[HSE06+D3] hexagonal AlNiY in #189: atomic volume = 17.2 Å^3/atom
[RPBE] D022 vanadium trialuminide: atomic volume = 15.1 Å^3/atom
[vdW-DF3-opt2] ε-SnCu3 in #63: atomic volume = 14.3 Å^3/atom [experimental value: volume = 14.29 Å³/atom (293 K, diffraction)]
[r2SCAN+D4] BaGd2CuO5 in Pnma: atomic volume = 14.0 Å^3/atom [experimental value: volume = 14.16 Å³/atom (diffraction)]
[r2SCAN+rVV10] wurtzite-derived Zn2PN3: atomic volume = 10.4 Å^3/atom
[PBE+D3] monoclinic TiS3 (titanium trisulfide) in #11: atomic volume = 17.8 Å^3/atom [experimental value: volume = 18.12 Å³/atom (293 K, diffraction)]
[r2SCAN+rVV10] cubic Os4CeP12 in #204: atomic volume = 15.5 Å^3/atom
[r2SCAN0] CsGeI3 in R3m: atomic volume = 44.7 Å^3/atom [experimental value: volume = 42.79 Å³/atom (293 K, diffraction)]
[r2SCAN+D3] tetragonal Cr5B3 in #140: atomic volume = 8.9 Å^3/atom [experimental value: volume = 9.91 Å³/atom (diffraction)]
[revPBE+D3] tolbachite (copper(II) chloride) in #12: atomic volume = 20.9 Å^3/atom [experimental value: volume = 21.92 Å³/atom (diffraction)]
[r²SCAN] M'-yttrium tantalate: atomic volume = 12.3 Å^3/atom [experimental value: volume = 12.21 Å³/atom (diffraction)]
[r²SCAN] Ta3N5 in Cmcm: atomic volume = 12.8 Å^3/atom [experimental value: volume = 12.82 Å³/atom (diffraction)]
[PET-OMATPES (a learned potential that was trained on r2SCAN), at its own relaxed structure and not DFT's] hexagonal Rh3Th7 in #186: atomic volume = 27.4 Å^3/atom [experimental value: volume = 27.40 Å³/atom (diffraction)]
[BLYP] rhombohedral OsCa3LiO6 in #167: atomic volume = 12.8 Å^3/atom [experimental value: volume = 12.17 Å³/atom (290 K, diffraction)]
[RPBE] cubic Cr23C6 in #225: atomic volume = 10.3 Å^3/atom [experimental value: volume = 10.41 Å³/atom (diffraction)]
[OFR2] hcp erbium: atomic volume = 30.0 Å^3/atom [experimental value: volume = 30.50 Å³/atom (43 K, diffraction)]
[r2SCAN+rVV10] wurtzite zinc sulfide: atomic volume = 19.4 Å^3/atom [experimental value: volume = 19.81 Å³/atom (diffraction)]
[HSEsol] β-brass (CuZn) in Pm-3m: atomic volume = 12.5 Å^3/atom [experimental value: volume = 12.77 Å³/atom (diffraction)]
[HSE] α-AgGaO2 in R-3m: atomic volume = 12.0 Å^3/atom [experimental value: AgGaO2 (Pna21): volume = 13.59 Å³/atom (293 K, diffraction)]
[r²SCAN] hexagonal terbium indate in #185: atomic volume = 14.1 Å^3/atom [experimental value: volume = 14.14 Å³/atom (273 K, diffraction)]
[GGA-PBE] h-holmium manganite: atomic volume = 12.4 Å^3/atom [experimental value: volume = 12.43 Å³/atom (diffraction)]
[HSEsol] monoclinic CsH2PO4 (cesium dihydrogen phosphate) in #11: atomic volume = 14.3 Å^3/atom [experimental value: volume = 14.67 Å³/atom (diffraction)]
[AM05] Pd2ZrSn in Fm-3m: atomic volume = 17.5 Å^3/atom
[PBE0] rock-salt thorium monocarbide: atomic volume = 19.2 Å^3/atom